{"compound": "Al2ZnCdLa", "space_group": "I-4m2", "method": "r2SCAN meta-GGA", "heat of formation [eV per atom]": -0.41}
{"compound": "C40 CrSi2", "system": "-0.5% biaxial strain in the (0001) plane", "method": "SCAN", "elastic strain energy [meV atom⁻¹]": 0.449, "mean biaxial stress (tension positive) [GPa]": -2.293}
{"compound": "Ga2S3", "space_group": "Imm2", "experiment": "Ga2S3 (Cc): volume 21.34 Å³/atom (294 K, diffraction)", "method": "r2SCAN meta-GGA", "volume per atom [Å^3/atom]": 21.9}
{"compound": "In2Pt2CdAl", "space_group": "P-4m2", "method": "PET-OMAD-S (machine-learned potential)", "C44 [GPa]": 24.51, "VRH Poisson's ratio": 0.402, "longitudinal wave velocity of the polycrystalline aggregate [km s⁻¹]": 3.613, "shear sound speed (polycrystalline) [km s⁻¹]": 1.461, "Θ_D (elastic) [K]": 180.1}